{"compound": "Ta4N3", "space_group": "I4/mmm", "method": "LDA", "density of states within about 0.2 eV of the Fermi level [states/eV per atom]": 0.316}
{"compound": "lithium strontium antimonide (Li4SrSb2)", "space_group": "No. 166", "method": "PET-OMat-S (machine-learned potential)", "lowest optical phonon at the zone centre (negative if imaginary) [cm⁻¹]": 61.64}
{"compound": "Fe8B3C", "space_group": "P422", "method": "HISS", "calculated band gap [eV]": 0.00}
{"compound": "cesium rubidium sulfide (CsRbS)", "space_group": "No. 194", "method": "GGA-PBEsol", "remark": "doubtful", "hole mass (harmonic mean over directions) [m_e]": 0.693}
{"compound": "TaV3CN", "space_group": "No. 8", "method": "r²SCAN", "mean distance from the V site to its 3 nearest neighbours [Å]": 2.026}
{"compound": "In4AsPSb2", "space_group": "No. 8", "system": "+2.4% shear strain between [010] and [100]", "method": "r²SCAN", "remark": "without LO-TO splitting", "highest zone-center phonon [cm-1]": 301}
{"compound": "zinc hafnium fluoride (ZnHfF6)", "space_group": "No. 225", "method": "DD-r2SCANH", "calculated band gap [eV]": 12.35}
{"compound": "rutile germania", "space_group": "No. 136", "method": "r²SCAN", "volume [Å³/atom]": 9.3, "experiment": "volume = 9.21 Å³/atom (diffraction)"}
{"compound": "CaMgAu2Si", "space_group": "I-4m2", "method": "r2SCAN+SOC", "density of states within about 0.2 eV of the Fermi level [states/eV per atom]": 0.491}
{"compound": "BaSr2Tl3S3Cl3", "space_group": "No. 8", "system": "+1% biaxial strain in the (001) plane", "method": "r²SCAN", "volume [Å³/atom]": 32.7}
{"compound": "Ti-Ag-Sn compound Ti6AgSn2", "space_group": "No. 189", "method": "GGA-PBEsol", "formation energy [eV/atom]": -0.17}
{"compound": "Ba4N3F", "space_group": "No. 221", "method": "LDA", "density of states within about 0.2 eV of the Fermi level [states/eV per atom]": 1.244}
{"compound": "calcium copper oxide (CaCu2O4)", "space_group": "No. 53", "method": "GGA-PBEsol", "remark": "doubtful", "static dielectric constant": 11.3}
{"compound": "FrInTe2", "space_group": "P63/mmc", "method": "LDA", "formation energy [eV/atom]": -0.56}
{"compound": "tin lead telluride (Sn5PbTe6)", "space_group": "No. 162", "method": "r²SCAN", "volume [Å³/atom]": 33.4}
{"compound": "silver tetraiodozincate (Ag2ZnI4)", "space_group": "No. 111", "method": "GGA-PBEsol", "static dielectric constant": 6.9}
{"compound": "lead tantalum oxide (Pb2TaO4)", "space_group": "No. 139", "system": "at 2 GPa", "method": "LDA", "volume [Å³/atom]": 14.4}
{"compound": "WZrSi2", "space_group": "P21/m", "system": "on the lattice of WTiSi2", "method": "HSE", "calculated band gap [eV]": 0.00}
{"compound": "Mn-Au compound MnAu2", "space_group": "No. 139", "method": "LDA", "volume [Å³/atom]": 15.5}
{"compound": "Li2TlAsS4", "space_group": "No. 121", "method": "PET-MAD-S 1.6 (machine-learned potential)", "remark": "without LO-TO splitting", "highest zone-center phonon [cm-1]": 399}
{"compound": "scandium palladium copper germanide (ScPdCuGe2)", "space_group": "No. 119", "method": "WC", "density of states within about 0.2 eV of the Fermi level [states/eV per atom]": 0.365}
{"compound": "Al2Ga2P3As", "space_group": "No. 156", "method": "BEEF-vdW", "lowest optical phonon at the zone centre (negative if imaginary) [cm⁻¹]": 58.90}
{"compound": "K2AcLaSe4", "space_group": "P2/m", "method": "HSE", "calculated smallest direct gap [eV]": 3.172}
{"compound": "Al2SSe2", "space_group": "No. 9", "system": "on the lattice of Ga2SSe2", "method": "r²SCAN", "lowest optical phonon at the zone centre (negative if imaginary) [cm⁻¹]": 73.97, "mean electronic relative permittivity": 4.991, "long-wavelength refractive index (mean over directions)": 2.234}